Formula, Space group, System, Theory, Remark, Result, experiment
Co4SiGe3, #8, "(010) facet, 5.5 Å thick film", GGA-PBEsol, -, work function 4.8 eV, -
AgIr, #123, -, LDA, -, density of states within about 0.4 eV of the Fermi level 1.337 states/eV per atom, -
K2TeO3, P-3, -, GGA-PBEsol, -, static dielectric constant 7, -
SiGe, #164, "(11-20) facet, H-terminated 4.0 Å slab", GGA-PBE, -, electron affinity 2.9 eV, -
Sc3In2N5, #71, -, PET-MAD-S 1.6 (machine-learned potential), -, volume 12 Å³ per atom, -
CoAl6, #139, -, EAM (force field), -, shear modulus (Hill average) 32.70 GPa; Young's modulus (Hill average) 86.47 GPa; elastic constant C11 139.2 GPa; elastic constant C12 55.69 GPa; elastic constant C13 64.03 GPa; elastic constant C33 93.89 GPa, -
WAlN2, #156, "(11-20) facet, 5.9 Å thick film", AM05, doubtful: it includes the strain energy of another functional's geometry, surface energy 1.5 J/m², -
Li2TaNbO6, R-3, -, revPBE, -, mean electron effective mass 0.62 electron masses, -
Ti3NbCo8, #115, "neutral Ti vacancy (V(Ti)) (next to 12 Co and 4 Ti), 24-atom cell, μi = μi(pure element)", GGA-PBEsol, -, formation energy 3.2 eV, -
AuSn3, #123, -, GGA-PBEsol, doubtful, density of states within about 0.2 eV of the Fermi level 0.527 states/eV per atom; mean Fermi velocity 9.525 10⁵ m/s, -
TiMoS2Se2, #156, "neutral Mo interstitial (Mo(i)), 24-atom host supercell", r²SCAN+rVV10, -, largest shift of a host atom 2.979 Å, -
CaLi2, #139, "(100) facet, 5.7 Å thick film", MACE-MPA-0 (machine-learned potential), -, surface energy 0.4 J/m², -
Al2AsP, #115, -, GGA-PBE, doubtful: it includes the strain energy of another functional's geometry, energy of mixing from AlP and AlAs in the F-43m structure 8.167 meV/atom, -
zinc-blende InP, F-43m, "(110) surface, 16.6 Å film", GGA-PBE, -, electron affinity 3.8 eV, "electron affinity = 4.4 eV ((110) face, derived from the photoelectric threshold)"
MgHgTe2, #160, "(11-20) facet, 4.6 Å thick film", revTPSS, -, computed smallest direct gap 2.120 eV, -
Rb2FCl, #28, -, GGA-PBEsol, -, computed band gap 4.6 eV, -
SnSb2Te4, -, 2D slab, GGA-PBE, -, ionization potential 4.9 eV, -
GeSi3C3Sn, P3m1, "neutral Si vacancy (site 3 of 3), 32-atom cell, from the pure elements", GGA-PBEsol, -, formation energy 4.0 eV, -
Cr2BrCl5, -, 2D slab, PBE+rVV10L+U, doubtful, ionization potential 7.1 eV, -
Zr2AlN3, I4/mmm, "(001) surface, 13.3 Å film", GGA-PBEsol, -, density of states within about 0.2 eV of the Fermi level 0.356 states/eV per atom, -
RhGe, -, "(001) film, about 10 Å thick, with Si for the outermost Ge", GGA-PBE, -, computed band gap 0.0 eV, -
Fe8SnGeSi6, #146, -, GGA-PBE, -, density of states within about 0.4 eV of the Fermi level 0.734 states/eV per atom; spin polarisation near the Fermi level -43.98 %; largest spin moment on one atom 1.789 μB; energy of mixing from Fe4GeSi3 and Fe4SnSi3 in the R3 structure 1.113 meV/atom, -
Ta2PdS6, #12, "neutral Ta vacancy (V(Ta)), 27-atom host supercell", PBE+D3(BJ), -, density of states within about 0.4 eV of the Fermi level 0.223 states/eV per atom, -
BiSbO4 (bismuth antimonate), #65, "neutral Bi vacancy (V(Bi)), 24-atom cell, μi = μi(pure element)", MACE-MPA-0 (machine-learned potential), -, formation energy 5.4 eV, -
GeBiSbTe4, R3m, -, rev-vdW-DF2, -, formation energy -0.1 eV per atom, -
Mo3Ir, Pm-3n, -, rSCAN, -, density of states within about 0.4 eV of the Fermi level 1.084 states/eV per atom, -
PtNiSi, #119, "(100) facet, 5.8 Å thick film", GGA-PBEsol, -, mean distance to the nearest neighbour 2.329 Å; distance between the film's outermost nuclei 3.911 Å; shortest distance between two atoms 2.299 Å, -
WTe2 (tungsten telluride), #31, "2D slab, 2-layer", r²SCAN+rVV10, doubtful: the result may have an error that comes from the set-up or the analysis, work function 4.6 eV, "WTe2 (Pmn21): work function = 4.9 eV ((001) face, laser ARPES)"
BiSb3Se4Te2, #6, "2D slab, 1 monolayer", HSE06, -, ionization potential 5.8 eV, -
TaNbP2, #5, -, GGA-PBEsol, -, volume 15 Å³ per atom, -
In3Al3P2Sb4, #156, "neutral P vacancy (V(P)) (next to 4 Al), 36-atom host supercell", GGA-PBE, -, mean outward shift of the defect site's first shell of neighbours -0.016 Å; largest shift of a host atom 0.926 Å, -
Y2O3 (yttrium(III) oxide), #167, "(0001) facet, 10.1 Å thick film", HSE06@PBE, -, electron affinity 1.0 eV, Y2O3 (Ia-3): electron affinity = 1.84 eV